{"compound": "vanadium tungsten silicide VWSi₄", "space_group": "Cmmm", "system": "(010) slab, t_film = 11.7 Å", "method": "r2SCAN", "electronic density of states near the Fermi level (within about 0.2 eV) [states/eV per atom]": 0.537}
{"compound": "iron cobalt nickel boride Fe₃CoNi₄B₄", "space_group": "Amm2", "method": "PET-OMat-S (machine-learned potential)", "bulk elastic modulus [GPa]": 234}
{"compound": "FeB-type TiSi", "space_group": "Pnma", "system": "(100) surface, 13.1 Å film", "method": "PET-OMat-S (machine-learned potential)", "surface energy per unit area [J m-2]": 2.27}
{"compound": "NiSnSb2", "space_group": "R3m", "method": "PBE", "remark": "without LO-TO splitting", "maximum zone-center phonon frequency (no LO-TO splitting) [cm⁻¹]": 215}
{"compound": "ordered Mg₀.₇₅Zn₀.₂₅Ge₀.₅Si₀.₅N₂", "space_group": "P1", "method": "LDA", "average volume per atom [Å^3/atom]": 10.8}
{"compound": "ordered In₀.₅Al₀.₅N", "space_group": "I4̄2d", "system": "neutral Al antisite on the In site (Al_In), calculated in a cell of 32 atoms", "method": "LDA", "average nearest-neighbor outward relaxation at the defect site [Å]": -0.187, "largest displacement magnitude among host-lattice atoms [Å]": 0.190}
{"compound": "TiTe₂ (titanium ditelluride)", "space_group": "C2/m", "method": "PBE+D3(BJ)", "electronic density of states near the Fermi level (within about 0.4 eV) [states/eV per atom]": 0.490, "direction-averaged Drude plasma frequency [eV]": 3.466, "direction-averaged ρλ [10⁻¹⁶ Ω m²]": 20.65}
{"compound": "cobalt nickel silicide CoNiSi₂", "space_group": "Pmc2₁", "method": "SevenNet-l3i5 (machine-learned potential)", "average volume per atom [Å^3/atom]": 12.0}
{"compound": "Fe-Ni compound Fe₃Ni", "system": "(111)-cut slab, approx. thickness 8 Å, Pt instead of the outermost Fe", "method": "PBEsol", "mean nearest-neighbour distance [Å]": 2.471, "separation of the outermost nuclei along the surface normal [Å]": 6.485, "nearest-neighbour distance from a substitution site to the rest of the slab [Å]": 2.477}
{"compound": "ordered InAlSe₁.₅Te₁.₅", "system": "neutral Te antisite on the In site (Te_In) (5-fold site) in a sheet, calculated in a cell of 20 atoms", "method": "AM05", "remark": "doubtful", "net magnetic moment of the simulation cell (spin only) [Bohr magnetons]": 0.333, "maximum site-projected spin moment [Bohr magnetons]": 0.095}
{"compound": "B2CSe", "space_group": "R3m", "system": "neutral Se vacancy, 28-atom cell", "method": "PBE", "average nearest-neighbor outward relaxation at the defect site [Å]": -0.243, "largest displacement magnitude among host-lattice atoms [Å]": 0.325}
{"compound": "Sb₂Te₃ (antimony tritelluride)", "space_group": "R3̄m", "system": "neutral H in an interstitial position (Hᵢ), calculated in a cell of 35 atoms", "method": "PBE+D3(BJ)", "largest displacement magnitude among host-lattice atoms [Å]": 0.209}
{"compound": "Y-Co-Ni compound YCo₃Ni₂", "space_group": "Cmmm", "method": "PBEsol", "magnetic moment per atom [μ_B/atom]": 0.84}
{"compound": "full-Heusler FeCo₂Ge", "method": "PBEsol", "E_form [eV atom⁻¹]": -0.19, "experimental value": "formation enthalpy = -46 kJ/mol (give or take 0.022, at 298 K, by direct synthesis calorimetry)"}
{"compound": "half-Heusler TiIrSb", "space_group": "F4̄3m", "method": "mBJ", "computed band gap Eg [eV]": 1.16, "experimental value": "optical gap = 2.4 eV (diffuse reflectance)"}
{"compound": "In₃As₂Sb (112̄0)", "space_group": "P3m1", "system": "t_film = 4.4 Å", "method": "PBE", "valence band maximum below the vacuum level [eV]": 4.84}
{"compound": "m-zirconium oxide (001)", "system": "t_film = 10.4 Å", "method": "PBEsol", "surface energy per unit area [J m-2]": 1.52, "experimental value": "ZrO2 (monoclinic, P21/c): mean surface energy = 1.9 J/m² (surface enthalpy, derived from calorimetric data)"}
{"compound": "ScIrAs", "space_group": "P31m", "method": "r2SCAN", "electronic density of states near the Fermi level (within about 0.4 eV) [states/eV per atom]": 0.451}
{"compound": "cesium indium arsenide Cs₆InAs₃", "space_group": "P2₁/m", "method": "PBE", "lattice constant a [Å]": 10.83, "length of lattice vector b [Å]": 6.462, "lattice parameter c [Å]": 12.47, "mass density [g/cm3]": 4.416, "mean nearest-neighbour distance [Å]": 3.284, "lattice angle β of the conventional cell [degrees]": 101.6, "experimental value": "a = 10.469, b = 6.356, c = 12.208 Å (diffraction structure determination, on the paper's own axes)"}
{"compound": "GaAl₂PAs₂", "space_group": "P3m1", "system": "neutral Ga vacancy defect (v_Ga), calculated in a cell of 24 atoms", "method": "PBEsol", "average nearest-neighbor outward relaxation at the defect site [Å]": -0.235, "largest displacement magnitude among host-lattice atoms [Å]": 0.295}
{"compound": "Si₂GeN₄", "space_group": "P1", "method": "PW91", "remark": "doubtful: it includes the strain energy of another functional's geometry", "E_form [eV atom⁻¹]": -0.81}
{"compound": "molybdenum vanadium sulfide MoVS₄", "space_group": "P6̄m2", "method": "r2SCAN+D3(BJ)", "lattice constant a [Å]": 3.169, "lattice parameter c [Å]": 12.17}
{"compound": "θ-Al2O3", "space_group": "C2/m", "system": "(100) surface, 11.6 Å film", "method": "PW91", "surface energy per unit area [J m-2]": 0.85, "experimental value": "Al2O3 (phase not stated): mean surface energy = 0.905 J/m² (face)"}
{"compound": "gamma-SnF2", "space_group": "P41212", "system": "(001) surface, 8.2 Å film", "method": "PBEsol", "E_vac − E_CBM [eV]": 2.19}
{"compound": "cobalt nickel silicide Co₂NiSi₆", "space_group": "I4/mmm", "system": "(100) slab, t_film = 5.6 Å", "method": "LDA", "remark": "doubtful: the cells may differ in a second way, such as a distortion that only some of them made, so their differences needn't come from the stated change", "workfunction [eV]": 4.97}
{"compound": "TiMoGe₂Si₂ (110)", "space_group": "F222", "system": "t_film = 8.4 Å", "method": "LDA", "electronic density of states near the Fermi level (within about 0.2 eV) [states/eV per atom]": 0.600}
{"compound": "cobalt platinum nickel silicide CoPt₂NiSi₄", "space_group": "Pm", "method": "PBE", "lattice constant a [Å]": 5.361, "length of lattice vector b [Å]": 3.474, "lattice parameter c [Å]": 5.890, "mass density [g/cm3]": 9.387, "mean nearest-neighbour distance [Å]": 2.353, "mean bond length at the Co site for 10-fold coordination [Å]": 2.567}
{"compound": "ordered AlAs₀.₅Sb₀.₅", "space_group": "Cm", "method": "PET-OMat-S (machine-learned potential)", "bulk elastic modulus [GPa]": 67}
{"compound": "Cs2SeBr6", "space_group": "Fm-3m", "system": "Ca substituting for Cs, 1 in 8", "method": "PBE", "remark": "doubtful: it includes the strain energy of another functional's geometry", "substitutional energy [eV]": -0.14}
{"compound": "PtS2", "space_group": "P-3m1", "system": "sheet, 2 layers", "method": "PBE+D3(BJ)", "harmonic average of the effective mass of holes over crystal directions [m₀]": 0.500}
{"compound": "ordered Cd₀.₅Hg₀.₅S₀.₅Se₀.₅", "space_group": "R3m", "method": "PBE", "lattice constant a [Å]": 4.313, "lattice parameter c [Å]": 21.15, "mass density [g/cm3]": 6.201, "mean nearest-neighbour distance [Å]": 2.619, "shortest interatomic distance d_min [Å]": 2.595}
{"compound": "ordered Ge₀.₃₇₅Si₀.₆₂₅", "space_group": "Cmm2", "system": "neutral Si vacancy defect (v_Si) (site 3 of 3), germanium-rich, 32 atoms/cell", "method": "optB86b-vdW", "remark": "doubtful: it includes the strain energy of another functional's geometry", "defect formation enthalpy ΔHf [eV]": 2.70}